Task: estimate the M08-HX result for InAl4P4Sb in R3m.
Answer: calculated smallest valence-to-conduction band gap at the same k-point 3.749 eV

Q: What does evGW@r2SCAN give for LiCdP in R-3m, No. 166?
A: The calculated smallest valence-to-conduction band gap at the same k-point is 1.739 eV.
As measured, LiCdP (half-Heusler, F-43m) has a band gap of 1.3 eV.

Task: estimate the B3PW91 result for HfZrS₄ in P-3m1, No. 164 ((0001) plane strained biaxially by +2.25%, remaining dimensions unchanged).
Answer: calculated smallest valence-to-conduction band gap at the same k-point 2.650 eV

Task: estimate the DD-PBE0 result for CsCuSe in Cmcm, No. 63.
Answer: calculated smallest valence-to-conduction band gap at the same k-point 3.455 eV

Task: estimate the HSE06 result for rocksalt MgSe in Fm-3m, No. 225 (uniaxial ε_[001] = +2.4%, ε⊥ = 0).
Answer: calculated smallest valence-to-conduction band gap at the same k-point 3.307 eV
Measurements on unstrained MgSe (zincblende, F-43m) find a band gap of 4.0 eV.

Q: What does HSE06 give for NaMgCuSe₂ in P2/c, No. 13?
A: The calculated smallest valence-to-conduction band gap at the same k-point is 3.324 eV.

Task: estimate the DD-PBE0 result for Rb₄TeSe in P4/mmm, No. 123.
Answer: calculated smallest valence-to-conduction band gap at the same k-point 3.680 eV

Task: estimate the HSE06 result for BeCa₂O₃ in Imm2, No. 44.
Answer: calculated smallest valence-to-conduction band gap at the same k-point 4.350 eV

Task: estimate the HSE06 result for zincblende CdSe.
Answer: calculated smallest valence-to-conduction band gap at the same k-point 1.478 eV
In the lab, CdSe (F-43m) shows a band gap of 1.67 eV (zincblende).

Q: What does HSE06+D3(BJ) give for WMo₂S₂Se₄ in Cm, No. 8 (uniaxially strained by +2.4% along [010])?
A: The calculated smallest valence-to-conduction band gap at the same k-point is 1.833 eV.

Q: What does GW (G0W0 from r2SCAN) give for Pb₆S₅Te in C2/m, No. 12?
A: The calculated smallest valence-to-conduction band gap at the same k-point is 0.893 eV.

Q: What does HSE06 give for Na₂Pb₂S₃ in C2/m, No. 12?
A: The calculated smallest valence-to-conduction band gap at the same k-point is 2.088 eV.

Task: estimate the HSE06 result for ScInCaSe₃ in Cmcm, No. 63.
Answer: calculated smallest valence-to-conduction band gap at the same k-point 1.898 eV

Task: estimate the DD-r2SCANH result for LuSc₃O₆ in R3, No. 146 (lattice fixed to that of LaSc₃O₆).
Answer: calculated smallest valence-to-conduction band gap at the same k-point 6.853 eV

Task: estimate the PBEsol0 result for SiO₂ in C222₁, No. 20 (uniaxial ε_[001] = +4.5%, ε⊥ = 0) (remark: doubtful: the cell's symmetry or starting geometry may have kept it from a lower structure).
Answer: calculated smallest valence-to-conduction band gap at the same k-point 8.165 eV
In the lab, unstrained SiO2 (P42/mnm) shows an optical gap of 8.75 eV (single crystal, 290 K, optical absorption threshold).

Task: estimate the HSE06+D3 result for AgNCO in P21/m.
Answer: calculated smallest valence-to-conduction band gap at the same k-point 4.650 eV

Task: estimate the HSE06 result for ScInN2 in R-3m (+0.8% biaxial strain in the (0001) plane).
Answer: calculated smallest valence-to-conduction band gap at the same k-point 3.492 eV

Q: What does r2SCAN give for KLa₂TaS₄O₂ in P-1, No. 2?
A: The calculated smallest valence-to-conduction band gap at the same k-point is 1.927 eV.

Q: What does PBE0 give for N in Immm, No. 71 (P = 1.5 GPa)?
A: The calculated smallest valence-to-conduction band gap at the same k-point is 10.05 eV.
When N2 (Pa-3) is measured, the optical gap is 8.5 eV (film, 6 K, VUV absorption).

Task: estimate the HSE06 result for CsNa₂LaCl₆ in R3, No. 146 (lattice fixed to that of CsNa₂YCl₆).
Answer: calculated smallest valence-to-conduction band gap at the same k-point 6.596 eV

Q: What does WC give for GaAl2P3 in P3m1 (-3.6% biaxial strain in the (0001) plane, other dimensions held)?
A: The calculated smallest valence-to-conduction band gap at the same k-point is 2.520 eV.

Task: estimate the mBJ result for LiSrP in P-6m2.
Answer: calculated smallest valence-to-conduction band gap at the same k-point 1.880 eV

Task: estimate the HSE06 result for Sn₄SeTe₃ in R-3m, No. 166 (lattice fixed to that of Pb₄SeTe₃).
Answer: calculated smallest valence-to-conduction band gap at the same k-point 0.374 eV

Task: estimate the r2SCAN result for B2PSb in R3m (+4.5% biaxial strain in the (0001) plane, other dimensions held).
Answer: calculated smallest valence-to-conduction band gap at the same k-point 0.985 eV